compound & symmetry & case & method & remark & result & experiment \\
\hline
GaP & - & neutral Ga on the P site, calculated in a cell of 32 atoms & DFT (PBE) & doubtful: the moment doesn't fit the electron count, so bands are partly filled on this k-mesh & theoretical largest E$_{g}$ near the Fermi energy 0.965 eV; theoretical gap between the highest occupied and lowest unoccupied levels 0.000 eV & undoped GaP (zincblende, F-43m): band gap 2.25 eV (300 K) \\
Cu$_{2}$O & Pn$\bar{3}$m, no. 224 & neutral vacancy on the Cu sublattice, calculated in a cell of 24 atoms & r2SCAN+D3(BJ) & - & theoretical largest E$_{g}$ near the Fermi energy 0.867 eV; theoretical gap between the highest occupied and lowest unoccupied levels 0.000 eV & undoped Cu2O (Pn-3m): band gap 2.1 eV (direct) \\
SrLa2S2Se2 & Cc & P substituting for S (site 1 of 2), 25% P & LAK & doubtful & theoretical largest E$_{g}$ near the Fermi energy 1.010 eV & - \\
InAlPSb & Pmm2 & Ge substituting for P, 1 in 8 & r2SCAN+D3(BJ) & - & theoretical largest E$_{g}$ near the Fermi energy 0.395 eV; theoretical gap between the highest occupied and lowest unoccupied levels 0.000 eV & - \\
GaAl$_{5}$As$_{6}$ & Cm, no. 8 & S incorporated on the As sublattice (site 1 of 6), substituted fraction x = 1/18 & DFT (PBE) & - & theoretical largest E$_{g}$ near the Fermi energy 1.203 eV; theoretical gap between the highest occupied and lowest unoccupied levels 0.000 eV & - \\
Ba$_{2}$CaWO$_{6}$ & I4/m, no. 87 & neutral vacancy on the Ba sublattice, calculated in a cell of 30 atoms & DFT-LDA & - & theoretical largest E$_{g}$ near the Fermi energy 2.867 eV; theoretical gap between the highest occupied and lowest unoccupied levels 0.000 eV & undoped Ba2CaWO6 (I4/m): band gap 3.6 eV (powder, diffuse reflectance) \\
Ge$_{2}$As$_{2}$Te$_{5}$ & P$\bar{3}$m1, no. 164 & - & optB88-vdW & - & theoretical largest E$_{g}$ near the Fermi energy 0.280 eV; theoretical gap between the highest occupied and lowest unoccupied levels 0.280 eV & - \\
Ga$_{4}$SnO$_{8}$ & C2/m, no. 12 & - & DFT (PBEsol) & - & theoretical largest E$_{g}$ near the Fermi energy 2.119 eV; theoretical gap between the highest occupied and lowest unoccupied levels 2.119 eV & - \\
ordered Mg$_{0.25}$Zn$_{0.75}$O & Pm, no. 6 & - & PBE+D3(BJ) & - & theoretical largest E$_{g}$ near the Fermi energy 1.355 eV; theoretical gap between the highest occupied and lowest unoccupied levels 1.355 eV & Mg0.25Zn0.75O (alloy, wurtzite, P63mc): band gap 3.8 eV (film, 300 K, optical absorption) \\
spinel MgRh$_{2}$O$_{4}$ & - & Au incorporated on the Mg sublattice, substituted fraction x = 1/8 & B3LYP & - & theoretical largest E$_{g}$ near the Fermi energy 1.587 eV; highest spin magnetic moment among all atomic sites 0.190 μB & - \\
ordered Ga$_{0.8}$Al$_{0.2}$P & Imm2, no. 44 & neutral vacancy on the Ga sublattice (site 2 of 2), calculated in a cell of 30 atoms & PBEsol+D3 & - & theoretical largest E$_{g}$ near the Fermi energy 1.355 eV; theoretical gap between the highest occupied and lowest unoccupied levels 0.000 eV & - \\
ordered Hf$_{0.75}$Zr$_{0.25}$O$_{2}$ & Amm2, no. 38 & - & HSEsol & - & theoretical largest E$_{g}$ near the Fermi energy 6.009 eV; theoretical gap between the highest occupied and lowest unoccupied levels 6.009 eV & - \\
MgO & P4$_{2}$/mnm, no. 136 & neutral vacancy on the O sublattice, calculated in a cell of 32 atoms & revPBE & - & theoretical largest E$_{g}$ near the Fermi energy 2.074 eV; theoretical gap between the highest occupied and lowest unoccupied levels 2.074 eV & undoped MgO (phase not stated): band gap 7.8 eV (bulk value, approximate) \\
Al$_{3}$NP$_{2}$ & C222, no. 21 & neutral N on the P site (site 1 of 3), calculated in a cell of 24 atoms & hybrid DFT (HSE06) & - & theoretical largest E$_{g}$ near the Fermi energy 0.766 eV; theoretical gap between the highest occupied and lowest unoccupied levels 0.766 eV & - \\
rutile-type ZrO$_{2}$ & - & neutral vacancy on the O sublattice, calculated in a cell of 24 atoms & HSE06@PBE & - & theoretical largest E$_{g}$ near the Fermi energy 3.654 eV; theoretical gap between the highest occupied and lowest unoccupied levels 1.584 eV & undoped ZrO2 (phase not stated): band gap 5.6 eV (nominal reported gap) \\
GaB$_{4}$N$_{3}$P$_{2}$ & R3m, no. 160 & Al incorporated on the Ga sublattice, substituted fraction x = 1/4 & HSE03 & - & theoretical largest E$_{g}$ near the Fermi energy 0.522 eV; theoretical gap between the highest occupied and lowest unoccupied levels 0.522 eV & - \\